DFT results

LiPd$_2$Si in Fm$\bar{3}$m, #225
functional: PET-OMAD-S (machine-learned potential)
longitudinal speed of sound in a polycrystal: 4.937 km/s
transverse speed of sound in a polycrystal: 2.056 km/s
elastic Debye temperature: 297.4 K
measured: Debye temperature 230 K (polycrystal, calorimetric, T³ term of the low-temperature heat capacity)

rhodium metal in Fm$\bar{3}$m, #225
functional: GFN1-xTB (tight binding)
longitudinal speed of sound in a polycrystal: 5.101 km/s
transverse speed of sound in a polycrystal: 2.722 km/s
elastic Debye temperature: 373.6 K
measured: longitudinal speed of sound 6 km/s (polycrystal), transverse speed of sound 3.64 km/s, Debye temperature 480 K (low-temperature value)

Au$_3$Pd in Pm$\bar{3}$m, #221, lattice parameters set to Au$_3$Cu values
functional: r2SCAN
longitudinal speed of sound in a polycrystal: 3.768 km/s
transverse speed of sound in a polycrystal: 1.397 km/s
elastic Debye temperature: 185.9 K

calcium metaantimonate in Fm$\bar{3}$m, #225
functional: SevenNet-0 (machine-learned potential)
longitudinal speed of sound in a polycrystal: 7.610 km/s
transverse speed of sound in a polycrystal: 4.445 km/s
elastic Debye temperature: 614.9 K

fcc copper
functional: PBEsol
remark: doubtful
longitudinal speed of sound in a polycrystal: 5.287 km/s
transverse speed of sound in a polycrystal: 2.564 km/s
elastic Debye temperature: 382.6 K
measured: longitudinal speed of sound 4560 m/s, transverse speed of sound 2325 m/s (293 K), Debye temperature 320 K (fcc, 298 K, calorimetric)

rock-salt ScSb in Fm-3m
functional: SevenNet-0 (machine-learned potential)
longitudinal speed of sound in a polycrystal: 3.631 km/s
transverse speed of sound in a polycrystal: 1.562 km/s
elastic Debye temperature: 177.7 K

cubic perovskite SrWO$_3$, lattice parameters set to BaWO$_3$ values
functional: PET-OMAD-S (machine-learned potential)
longitudinal speed of sound in a polycrystal: 5.458 km/s
transverse speed of sound in a polycrystal: 2.598 km/s
elastic Debye temperature: 369.3 K

CuAu-I ordered InGaAs2 in P-4m2
functional: r2SCAN+rVV10
longitudinal speed of sound in a polycrystal: 4.561 km/s
transverse speed of sound in a polycrystal: 2.558 km/s
elastic Debye temperature: 289.0 K

Be$_5$Au in F$\bar{4}$3m, #216
functional: CHGNet 0.3.0 (machine-learned potential)
longitudinal speed of sound in a polycrystal: 4.861 km/s
transverse speed of sound in a polycrystal: 2.197 km/s
elastic Debye temperature: 346.7 K

cubic germanium selenide
functional: PW91
longitudinal speed of sound in a polycrystal: 4.629 km/s
transverse speed of sound in a polycrystal: 2.836 km/s
elastic Debye temperature: 328.8 K

β-HgS in F-43m
functional: PBEsol
longitudinal speed of sound in a polycrystal: 3.279 km/s
transverse speed of sound in a polycrystal: 1.449 km/s
elastic Debye temperature: 165.3 K
measured: HgS (cinnabar, P3121): longitudinal speed of sound 2.4 km/s, transverse speed of sound 1.27 km/s; HgS (phase not stated): Debye temperature 152 K (calorimetric, extrapolated to 0 K)

Sr2TiFeO6 in Fm-3m
functional: MACE-MPA-0 (machine-learned potential)
longitudinal speed of sound in a polycrystal: 6.580 km/s
transverse speed of sound in a polycrystal: 3.634 km/s
elastic Debye temperature: 520.8 K

zinc-blende SiGe
functional: GFN1-xTB (tight binding)
longitudinal speed of sound in a polycrystal: 5.965 km/s
transverse speed of sound in a polycrystal: 3.292 km/s
elastic Debye temperature: 383.3 K

CsCl-type ZrRh
functional: MACE-MPA-0 (machine-learned potential)
longitudinal speed of sound in a polycrystal: 4.746 km/s
transverse speed of sound in a polycrystal: 1.860 km/s
elastic Debye temperature: 239.3 K
measured: ZrRh (phase not stated): Debye temperature 300 K (calorimetric)

W$_4$AlS$_8$ in F$\bar{4}$3m, #216
functional: PET-OMat-S (machine-learned potential)
longitudinal speed of sound in a polycrystal: 4.500 km/s
transverse speed of sound in a polycrystal: 2.377 km/s
elastic Debye temperature: 301.6 K

La$_3$CoBr$_3$ in Pm$\bar{3}$m, #221
functional: PET-OMat-S (machine-learned potential)
longitudinal speed of sound in a polycrystal: 3.757 km/s
transverse speed of sound in a polycrystal: 2.089 km/s
elastic Debye temperature: 219.9 K